{"formula": "α-Sm", "sg": "R-3m", "xc": "revPBE", "lattice parameter a [Å]": 3.699, "c-axis lattice parameter [Å]": 26.633, "experimental value": "a = 3.629, c = 26.2 Å (rhombohedral)"}
{"formula": "α-CsCl", "xc": "revPBE", "ε∞": 2.54, "experimental value": "electronic permittivity 2.6 (table mostly at 300 K)"}
{"formula": "Bi2Fe4O9", "sg": "Pbam", "xc": "vdW-DF2", "volume per atom [Å³/atom]": 14.7, "experimental value": "volume 13.34 Å³/atom (diffraction)"}
{"formula": "scheelite SrWO4", "sg": "I41/a", "xc": "revPBE", "remark": "the highest of several in any direction", "ωLO(q → 0) [cm⁻¹]": 863}
{"formula": "B11 TiAg", "sg": "P4/nmm", "xc": "B3LYP", "volume per atom [Å³/atom]": 18.0, "experimental value": "TiAg (P4/mmm): volume 17.17 Å³/atom (diffraction)"}
{"formula": "PdCrO2 delafossite", "xc": "LAK", "incompressibility [GPa]": 176}
{"formula": "chalcopyrite CuFeS2", "case": "r²SCAN-relaxed geometry", "xc": "PBE0", "calculated VBM–CBM gap [eV]": 2.27, "experimental value": "band gap 0.53 eV (chalcopyrite, 298 K)"}
{"formula": "CsYZnSe3", "sg": "Cmcm", "xc": "HSE06", "enthalpy of formation [eV/atom]": -1.62}
{"formula": "UB2", "sg": "P6/mmm", "xc": "r²SCAN", "lattice parameter a [Å]": 3.087, "c-axis lattice parameter [Å]": 4.050, "experimental value": "a = 3.136, c = 3.988 Å (AlB2 type)"}
{"formula": "B1 KCl", "xc": "HSE06+D3", "calculated VBM–CBM gap [eV]": 6.68, "experimental value": "band gap 8.5 eV (NaCl type)"}
{"formula": "antimonselite (Sb2Se3)", "xc": "B3LYP", "calculated VBM–CBM gap [eV]": 1.91, "experimental value": "band gap 1.2 eV (300 K)"}
{"formula": "triclinic CuWO4", "xc": "HSE06", "rigidity modulus μ of the isotropic aggregate [GPa]": 53.1, "polycrystalline Young's modulus E [GPa]": 135, "isotropic transverse contraction ratio": 0.273, "elastic stiffness coefficient c11 [GPa]": 180, "elastic stiffness coefficient c12 [GPa]": 101, "elastic stiffness coefficient c13 [GPa]": 97.7}